Q: What does PBEsol give for ZnSe (Fm-3m) (+3% biaxial strain in the (001) plane, other dimensions held)?
A: The density of states within about 0.2 eV of the Fermi level is 0.374 states/eV per atom, the mean Fermi velocity is 4.606 10⁵ m/s, the energy relative to the unstrained cell is 17.68 meV/atom and the mean in-plane stress, positive in tension is 4.723 GPa.

Task: estimate the vdW-DF2 result for NaCdI₃ (C2/m).
Answer: mean electron mass 0.29 electron masses

Q: What does SCAN+rVV10 give for Na₂ScO₆Cl (R-3)?
A: The energy of formation is -1.30 eV per atom.

Q: What does PET-MAD-S 1.6 (machine-learned potential) give for Ta₃RuN₄ (P-6m2) (remark: without LO-TO splitting)?
A: The top optical phonon is 796 cm⁻¹.

Q: What does PBEsol give for Y₄AgCd (P4/mmm) (remark: without LO-TO splitting)?
A: The top optical phonon is 137 cm⁻¹.

Q: What does r2SCAN give for HfMoSn₂S₈ (C2/m) ((010) plane strained biaxially by -0.75%)?
A: The lowest optical phonon at the zone centre (negative if imaginary) is -78.13 cm⁻¹.

Task: estimate the PBEsol result for TiCr₂Mn (F-43m).
Answer: elastic constant C44 66.39 GPa, Poisson's ratio (Hill average) 0.325, longitudinal speed of sound in a polycrystal 7.054 km/s, transverse speed of sound in a polycrystal 3.590 km/s and elastic Debye temperature 525.8 K

Task: estimate the r2SCAN result for BaCaMo₂N₂ (P-4m2) (remark: doubtful: two programs disagree under PBEsol).
Answer: Drude plasma energy (along c) 2.024 eV and resistivity times mean free path, ρλ (along c) 72.14 10⁻¹⁶ Ω m²

Task: estimate the r2SCAN result for Sc4SnC2Se (P-6m2).
Answer: lattice constant a 3.444 Å, lattice constant c 13.54 Å, density 4.794 g/cm³ and mean distance to the nearest neighbour 2.481 Å

Q: What does HISS+SOC give for Zn3CdAt8 (P-3m1)?
A: The theoretical band gap is 1.46 eV.

Task: estimate the HSE06 result for In3Ga2P2Sb3 (R3m) (+1% uniaxial strain along [0001]).
Answer: volume 29.1 Å³ per atom

Q: What does r2SCAN give for Cs2AcLaSe4 (P2/m) (remark: doubtful)?
A: The mean electron mass is 0.56 electron masses.

Task: estimate the OFR2 result for CdMg₂S₂Se (R3m).
Answer: volume 24.2 Å³ per atom

Task: estimate the PET-OMAD-S+D3(BJ) (machine-learned potential) result for beta-divanadium pentoxide (P2₁/m) (remark: without LO-TO splitting).
Answer: top optical phonon 1078 cm⁻¹
When it is measured, the highest zone-centre phonon is 1017 cm⁻¹ (powder, Raman spectroscopy).

Q: What does HSE06 give for ZnZrRh (P4/nmm)?
A: The theoretical band gap is 0.00 eV.

Q: What does HSE06 give for BP (P42/mnm)?
A: The theoretical smallest direct gap is 2.049 eV.
Measurements on BP (F-43m) find a smallest direct gap of 4.25 eV (film, photo- and electroreflectance).

Task: estimate the PBEsol result for NiNb (P2₁/m).
Answer: transverse speed of sound in a polycrystal 2.776 km/s and elastic Debye temperature 387.0 K

Q: What does HSE06 give for Au₂SiS₃ (Cmc2₁)?
A: The theoretical band gap is 2.24 eV.

Task: estimate the HSE06+BSE result for scandium orthoniobate (C2/m).
Answer: binding energy of the lowest direct exciton 0.776 eV, energy of the lowest bright exciton 4.547 eV and refractive index at 589 nm with excitons 2.175

Q: What does r2SCAN give for zirconium orthogermanate (I4₁/amd) ((001) plane strained biaxially by +1%)?
A: The energy relative to the unstrained cell is 2.527 meV/atom and the mean in-plane stress, positive in tension is 3.373 GPa.

Task: estimate the r2SCAN result for RhPt₅ (P2/m).
Answer: density of states within about 0.4 eV of the Fermi level 1.510 states/eV per atom

Task: estimate the r2SCAN result for SrIn₂Ag₃ (P6/mmm).
Answer: volume 23.5 Å³ per atom

Q: What does PBEsol give for TaNiRhZn (I-4m2) (lattice fixed to that of TaIrRhZn) (remark: doubtful)?
A: The Drude plasma energy (mean over directions) is 2.446 eV, the Drude plasma energy (in the basal plane) is 2.224 eV and the resistivity times mean free path, ρλ (mean over directions) is 23.91 10⁻¹⁶ Ω m².

Task: estimate the HSE06 result for YPd₇ (Fm-3m).
Answer: theoretical band gap 0.00 eV

Task: estimate the MS1 result for AgCu₂GaO₄ (I-42m).
Answer: net moment 0.25 μB per atom

Task: estimate the MS1 result for MnPb₂ (I4/mcm).
Answer: net moment 0.00 μB per atom

Q: What does WC give for Sr₄Zn (Pm-3m)?
A: The volume is 42.9 Å³ per atom.

Q: What does MACE-MPA-0 (machine-learned potential) give for Hf₃PtAl₃Si₂ (P-62m)?
A: The volume is 16.8 Å³ per atom.

Task: estimate the PBEsol result for lead diselenide (I4/mcm) (P = 1 GPa).
Answer: volume 25.7 Å³ per atom

Q: What does LDA give for Ga3AlNP3 (Pmm2)?
A: The mean electron mass is 0.16 electron masses.

Task: estimate the PBEsol result for Y2Rh2Sb (Immm).
Answer: theoretical band gap 0.00 eV

Q: What does PBE0-1/3 give for SrSnWO₆ (P312)?
A: The theoretical band gap is 5.71 eV.